DFT results

[PBE+U] Gd₃Ir₄As₄ (No. 217): volume = 20.7 Å³ per atom
[DFT-PBEsol] Sc₃PbC (No. 221): volume = 18.4 Å³ per atom
[DFT-PBE] TiPtSi (F-43m): volume = 17.2 Å³ per atom
[DFT-PBEsol] Hf₅N₅O₂ (No. 12): volume = 11.3 Å³ per atom
[DFT-PBEsol] VTiO₄ (No. 65): volume = 10.0 Å³ per atom
[MACE-MPA-0 (machine-learned potential)] B2 cobalt aluminide, -1% uniaxial deformation along [111]: volume = 11.5 Å³ per atom
[vdW-DF-C09] Al₂TeSe (No. 160): volume = 28.0 Å³ per atom
[DFT-PBEsol] BaSrHfZrO6 (R-3m), +2% uniaxial strain along [1-100]: volume = 14.4 Å³ per atom
[SevenNet-l3i5 (machine-learned potential)] Zr₂Nb₂WRe (No. 12): volume = 19.3 Å³ per atom
[DFT (LDA)] Cs₂PdF₆ (No. 225): volume = 18.0 Å³ per atom [experiment: volume = 20.25 Å³/atom (diffraction)]
[PET-MAD-S 1.6 (machine-learned potential)] orthorhombic sodium tantalate (No. 62): volume = 11.7 Å³ per atom [experiment: volume = 12.54 Å³/atom (diffraction)]
[SevenNet-l3i5 (machine-learned potential)] LuAlTa₂O₈ (No. 3): volume = 11.5 Å³ per atom
[PBE+U] CaCo₃Sn₄O₁₂ (No. 204): volume = 11.9 Å³ per atom
[DFT-r2SCAN] TaGeSi (No. 107), -1% uniaxial deformation along [110]: volume = 15.2 Å³ per atom
[DFT-PBEsol] BaSi₂ (barium disilicide) (No. 191): volume = 24.2 Å³ per atom [experiment: volume = 26.87 Å³/atom (diffraction)]
[PBE+D3(BJ)] MoSeTe (No. 160): volume = 21.8 Å³ per atom
[DFT-PBE] Cr (Fm-3m): volume = 11.9 Å³ per atom [experiment: volume = 12.46 Å³/atom (diffraction)]
[GFN1-xTB (tight binding)] rock-salt titanium carbide (No. 225): volume = 9.8 Å³ per atom [experiment: volume = 10.13 Å³/atom (diffraction)]
[LAK] LiZn (No. 221): volume = 14.6 Å³ per atom [experiment: LiZn (Fd-3m): volume = 15.14 Å³/atom (diffraction)]
[DFT-r2SCAN] Pa₃Sb₄ (No. 220), -1% uniaxial deformation along [110]: volume = 27.2 Å³ per atom
[DFT-PBEsol] VTaC₂ (No. 174), at 20 GPa: volume = 9.7 Å³ per atom
[DFT-r2SCAN] Ag₂CuBi (No. 156), at 2.5 GPa: volume = 19.4 Å³ per atom
[SevenNet-l3i5+D3(BJ) (machine-learned potential)] ScInY₂O₆ (No. 146): volume = 13.4 Å³ per atom
[PET-MAD-S 1.6 (machine-learned potential)] AuScSn2O6 (Pmm2), at 7.5 GPa: volume = 12.5 Å³ per atom
[DFT-PBEsol] CoCr₂O₄ (cobalt chromite) (No. 227) (remark: doubtful: a missing or small moment may come from starting with too little spin, or none): volume = 9.2 Å³ per atom [experiment: volume = 10.34 Å³/atom (diffraction)]
[PBE+D3(BJ)] SbVBr₈ (No. 3), (010) in-plane biaxial strain of -3%: volume = 29.5 Å³ per atom
[DFT-PBEsol] NbCo₂ (No. 227): volume = 12.2 Å³ per atom [experiment: volume = 12.95 Å³/atom (diffraction)]
[DFT-r2SCAN] Al₃NAs₂ (No. 156): volume = 18.3 Å³ per atom
[GFN1-xTB (tight binding)] Ga2Al3P3As2 (R3m), -0.75% biaxial strain in the (0001) plane: volume = 21.8 Å³ per atom
[DFT-PBE] Sr₂CP₂Cl₂ (No. 12): volume = 27.6 Å³ per atom
[revTPSS] alpha-titanium, (0001) in-plane biaxial strain of +2.4%: volume = 17.4 Å³ per atom [experiment: unstrained Ti (P63/mmc): volume = 17.64 Å³/atom (diffraction)]
[PBE+U] V₃Mn₉O₁₆ (No. 5): volume = 11.9 Å³ per atom